First-principles data

We ran r2SCAN+D4 on CdP₄ (No. 14) and found that its volume is 20.4 Å³/atom. When it is measured, the volume is 20.67 Å³/atom (diffraction).
We ran vdW-DF3-opt2 on UAl₃ (No. 221) and found that its volume is 19.3 Å³/atom. In experiments on it, the volume is 19.23 Å³/atom (diffraction).
We ran PBE+D3 on beta-Ti₃Au and found that its volume is 15.9 Å³/atom. Experiment gives Ti3Au (Pm-3n) a volume of 16.54 Å³/atom (diffraction).
When SrMgF₄ (No. 4) is calculated with revPBE, the volume is 14.5 Å³/atom. When it is measured, the volume is 13.20 Å³/atom (150 K, diffraction).
We ran PBE on Ba₂In₂Se₅ (No. 61) and found that its volume is 32.3 Å³/atom. Experiment gives Ba2In2Se5 (Pbca) a volume of 30.57 Å³/atom (diffraction).
When PrRu4P12 (Im-3) is calculated with HSE06, the volume is 15.2 Å³/atom.
We ran rev-vdW-DF2 on Mg₃Sb₂ (No. 164) and found that its volume is 26.2 Å³/atom. As measured, it has a volume of 26.18 Å³/atom (diffraction).
When K₂AgIn₃Se₆ (No. 15) is calculated with vdW-DF3-opt2, the volume is 30.1 Å³/atom. When K2AgIn3Se6 (C2/c) is measured, the volume is 29.69 Å³/atom (293 K, diffraction).